Zn6S2Se3Te [P3m1]; WC; mean atomic volume 22.2 A^3/atom
Na2CdSn [P63/mmc]; GGA-PBEsol; mean atomic volume 26.6 A^3/atom [experiment: volume = 27.25 Å³/atom (diffraction)]
BiAlSb2Te6 [R3m], under biaxial strain of +1.6% in the (0001) plane; rev-vdW-DF2; mean atomic volume 32.1 A^3/atom
Mo2SbTe3 [P3m1]; PBE+D3(BJ); mean atomic volume 22.1 A^3/atom
Ba3SrNb2O9 [P-3m1]; LDA; mean atomic volume 15.0 A^3/atom [experiment: Ba3SrNb2O9 (P63/mmc): volume = 16.33 Å³/atom (diffraction)]
Ge3Si3N8 [Pm], under biaxial strain of +1.5% in the (100) plane; PET-OMat-S (machine-learned potential); mean atomic volume 11.8 A^3/atom
B1 titanium carbide, at p = 5 GPa; GGA-PBE; mean atomic volume 9.9 A^3/atom [experiment: TiC (Fm-3m) at ambient pressure: volume = 10.13 Å³/atom (diffraction)]
MnP-type palladium monogermanide, uniaxially strained by -0.75% along [001]; PET-OMAD-S (machine-learned potential); mean atomic volume 15.8 A^3/atom [experiment: unstrained PdGe (Pnma): volume = 15.75 Å³/atom (diffraction)]
Sn4SiGe3 [P3m1], under biaxial strain of -1.5% in the (0001) plane; PET-MAD-S 1.6 (machine-learned potential); mean atomic volume 28.1 A^3/atom
NiPb3P4 [I-42m], -2% biaxial strain in the (100) plane; MACE-MPA-0 (machine-learned potential); mean atomic volume 25.9 A^3/atom
Zn2SSe [P3m1], uniaxially strained by +4.5% along [11-20]; MACE-MPA-0 (machine-learned potential); mean atomic volume 22.4 A^3/atom
cubic PbVO3 [Pm-3m]; SCAN (remark: doubtful); mean atomic volume 11.5 A^3/atom [experiment: PbVO3 (P4mm): volume = 13.45 Å³/atom (90 K, diffraction)]